Calculated properties

DFT (PBEsol) predicts that Cr3MnSe4 [P2/m, monoclinic] has a density of states within about 0.2 eV of the Fermi energy of 0.743 states/eV per atom, a spin polarisation of the electronic states near the Fermi level of -16.55 % and a max. atomic spin moment ms of 3.456 μB.
DFT (PBE) gives TaNbN2 [P-6m2, hexagonal] (P-6m2 order with 25% unlike pairs) a ΔHf of -1.18 eV per atom.
HSE06 hybrid DFT gives Ba2ZnH6 [I4/mmm, tetragonal] a calculated lowest direct bandgap of 3.554 eV.
DFT (PBE) predicts that stannic oxide [P6_222, hexagonal] (at 4 GPa) has a calculated lowest direct bandgap of 2.007 eV. Experimentally, SnO2 (tetragonal, P42/mnm) at ambient pressure has a band gap of 3.6 eV.
DFT (PBEsol) gives orthorhombic tridymite (silicon dioxide) [C222_1, orthorhombic] a calculated lowest direct bandgap of 5.442 eV. As measured, SiO2 (P42/mnm) has an optical gap of 8.75 eV (single crystal, 290 K, optical absorption threshold).
DFT (PBE) gives Sn5STe4 [I4/mmm] (+1% biaxial strain in the (001) plane) an a of 4.518 Å, a unit-cell parameter c of 31.42 Å, a theoretical density of 5.883 g/cc, a mean nearest-neighbour distance of 3.065 Å, a minimum first-shell distance around Te of 3.119 Å and a relative change in the (001) interplanar spacing of -0.100 %.
CHGNet 0.3.0 (machine-learned potential) gives CoCdZn4O6 [R3, rhombohedral] a volume per atom of 13.1 Å³/atom.
PET-OMAD-S (machine-learned potential) gives Ta4WTiC6 [P3m1, trigonal] a lowest optical phonon frequency at Γ (imaginary shown as negative) of 60.52 cm⁻¹.
SevenNet-l3i5 (machine-learned potential) gives LaLuO2S [P3m1, trigonal] (+1.5% biaxial strain in the (0001) plane, other dimensions held) a lowest optical phonon frequency at Γ (imaginary shown as negative) of 40.63 cm⁻¹.
DFT (PBE) predicts that Hf3Ge3N8 [R3, rhombohedral] has a lowest optical phonon frequency at Γ (imaginary shown as negative) of 58.87 cm⁻¹.
DFT (PBE) predicts that half-Heusler TaFeSb [F-43m] has a VRH Poisson's ratio of 0.283, a polycrystalline longitudinal elastic wave velocity vl of 5.085 km/s, a speed of sound (shear waves, polycrystal) of 2.799 km/s and an elastic-constant Debye temperature TD of 357.2 K.
PBEsol+SOC predicts that Hf2ZrNbO8 [Pmm2, orthorhombic] (+2.4% biaxial strain in the (010) plane) has a calculated band gap of 0.00 eV.
DFT (PBE) predicts that Tl2SbBi [P4/mmm, tetragonal] (-1% uniaxial strain along [001]) has a density of states within about 0.2 eV of the Fermi energy of 0.479 states/eV per atom and an average Fermi velocity of 6.508 10⁵ m/s.
r2SCAN meta-GGA predicts that Ta3AlC2 [P63/mmc] (-2.25% uniaxial strain along [0001]) has a volume per atom of 13.1 Å³/atom. As measured, unstrained Ta3AlC2 (P63/mmc) has a volume of 13.32 Å³/atom (293 K, diffraction).
DFT (PBEsol) predicts that Si5GeN8 [Cc, monoclinic] (+4.5% shear strain between [001] and [010]) (remark: doubtful) has a mh* (harmonic average over directions) of 1.373 m0.
DFT (PBE) predicts that antiferrodistortive strontium titanium oxide (-3.6% biaxial strain in the (001) plane, other dimensions held) has a calculated band gap of 2.18 eV. In experiments on unstrained SrTiO3 (perovskite, I4/mcm), the band gap is 3.22 eV (single crystal, 8 K, photoluminescence).